How well do first-principles methods describe C5H3AgN6 (P21/c)?

Volume
- measured: 10.72 Å³/atom (273 K, diffraction)
- calculated, MS0: 11.21 Å³/atom
- calculated, DFT (LDA): 9.693 Å³/atom
- calculated, r2SCAN+rVV10+SOC: 10.2 Å³/atom
- calculated, DFT-r2SCAN: 10.77 Å³/atom
- calculated, DFT-PBEsol: 10.8 Å³/atom
- calculated, r2SCAN+rVV10: 10.2 Å³/atom
- calculated, r2SCAN+D4: 10.37 Å³/atom